Formula	Symmetry	System	Theory	Remark	ω_max(Γ) [cm^-1]	measured
Al3 Bi2 Ga3 P4	Pmm2	-	PET-MAD-S 1.6 (machine-learned potential)	without LO-TO splitting	430	-
Au1 Cu1 K2 O4	Amm2	on the lattice of Rb2CuAuO4	PBEsol	without LO-TO splitting	621	-
Fr1 H1 Ni1	Cmcm	on the lattice of FrPdH	r2SCAN	without LO-TO splitting	1657	-
Al4 As4 In1 P1	R3m	+2% biaxial strain in the (0001) plane	PBEsol	without LO-TO splitting	421	-
ordered BaSe0.8Te0.2	Immm	-	HSE06	without LO-TO splitting	149	-
GaAl5Sb6	C222	-	PBEsol	without LO-TO splitting	333	-
C1 N3 Nb3 Ru1	Pm	-	PBEsol	without LO-TO splitting	649	-
H6 Ru1 Sr2	Fm-3m	+1% biaxial strain in the (001) plane	PBEsol	without LO-TO splitting	1771	-
WZnAl2	I-4m2	-	PET-OMat-S (machine-learned potential)	without LO-TO splitting	339	-
Ag1 K4 Rb1 Sb2	R-3m	-	r2SCAN	without LO-TO splitting	186	-
ordered HfS1.5Te0.5	P3m1	-	r2SCAN+rVV10	without LO-TO splitting	319	-
1T-palladium ditelluride	-	+1% uniaxial strain along [11-20]	r2SCAN	without LO-TO splitting	178	-
Mg4 O8 Si1 Sn1	P3m1	-	PET-OMAD-S+D3(BJ) (machine-learned potential)	without LO-TO splitting	903	-
TiTa4Mo	C2/m	-	PET-OMat-S (machine-learned potential)	without LO-TO splitting	223	-
C3 Nb3 Zr1	R3m	at 3 GPa	r2SCAN	without LO-TO splitting	662	-
Al4 Pb1 S1 Sb4	R3m	on the lattice of CdAl4Sb4S	PBEsol	without LO-TO splitting	449	-
In3Al3P5N	P3m1	-	r2SCAN	without LO-TO splitting	708	-
tetragonal TaNi3	-	+2.4% biaxial strain in the (100) plane	PBEsol	without LO-TO splitting	253	-
Hg2 S1 Te3 Zn2	Pm	at 2 GPa	PET-OMat-S (machine-learned potential)	without LO-TO splitting	239	-
O6 Pb1 Ti1 Zn2	R3	-	SevenNet-l3i5+D3(BJ) (machine-learned potential)	without LO-TO splitting	657	-
Nb5Ni	Cmmm	+2% biaxial strain in the (001) plane, other dimensions held	MACE-MPA-0 (machine-learned potential)	without LO-TO splitting	189	-
As1 Sc1 Se3	P2_1/m	-	r2SCAN	without LO-TO splitting	282	-
ScAl2Si	I4/mmm	-	r2SCAN	without LO-TO splitting	354	-
Cl2 K1	I4/mmm	on the lattice of RbCl2	MACE-MPA-0 (machine-learned potential)	without LO-TO splitting	373	-
C1 Mo1 N3 Ti3	R3m	-	PET-MAD-S 1.6 (machine-learned potential)	without LO-TO splitting	633	-
Ba1 Li2 Se2	P-3m1	-	PET-OMat-S+D3(BJ) (machine-learned potential)	without LO-TO splitting	366	-
Cu2 Sr1 Te2	I4/mmm	+2.4% uniaxial strain along [100], other dimensions held	r2SCAN	without LO-TO splitting	139	-
Ga1 Li3	Fm-3m	at 3 GPa	HSEsol	without LO-TO splitting	429	-
full-Heusler ZrRu2Sn	-	+1% biaxial strain in the (001) plane, other dimensions held	PBEsol	without LO-TO splitting	208	-
chalcopyrite zinc germanium arsenide	-	+1.2% biaxial strain in the (001) plane	PET-OMAD-S (machine-learned potential)	without LO-TO splitting	262	unstrained ZnGeAs2 (I-42d): highest zone-centre phonon 276 cm⁻¹ (room-temperature micro-Raman)
scandium disilicide	Cmcm	-	PET-OMat-S (machine-learned potential)	without LO-TO splitting	426	-
ZnAsP	I212121	-	HSE06	without LO-TO splitting	395	-